Simulation summary

PBEsol predicts that TiV₂ [#227] (+1.5% uniaxial strain along [111]) has an average DOS within approximately ±0.2 eV of the Fermi level of 2.547 states/eV per atom, an E(ε) − E(0) of -0.198 meV atom⁻¹ and a σ_uniaxial (tensile > 0) of -0.102 GPa.
rev-vdW-DF2 predicts that GeSi2C2 [R3m] (at 1.5 GPa) has a cell parameter a of 2.883 angstrom, a cell length c of 52.20 angstrom, a mass per unit volume of 4.051 g/cc, an average distance from each atom to its closest neighbor of 1.954 angstrom, a shortest bond length from Si to its first coordination sphere of 1.830 angstrom and a longest Si bond length in the first coordination shell of 2.883 angstrom.
HSE03 gives half-Heusler YPtBi (+0.8% uniaxial strain along [001]) a theoretical bandgap of 0.00 eV.
GLLB-SC gives CuTaS₃ [#62] (-2.25% uniaxial strain along [001]) a theoretical bandgap of 0.93 eV. Experimentally, unstrained CuTaS3 (Pnma) has a band gap of 1.24 eV (photoluminescence).